1. ordered In0.875Al0.125Sb (space group Amm2): r2SCAN calculated minimum vertical band gap 0.252 eV
2. ZrO2 (space group Pca21): r2SCAN calculated minimum vertical band gap 4.539 eV; vs experiment: ZrO2 (monoclinic, P21/c): smallest direct gap 5.3 eV (electron energy loss spectroscopy)
3. beta-tridymite silica (space group P63/mmc), +1.5% shear deformation between [11-20] and [0001]: B1WC calculated minimum vertical band gap 7.206 eV; vs experiment: unstrained SiO2 (P42/mnm): optical gap 8.75 eV (single crystal, 290 K, optical absorption threshold)
4. C16H4F6P2S2 (space group P-1): DD-RSH-CAM calculated minimum vertical band gap 3.490 eV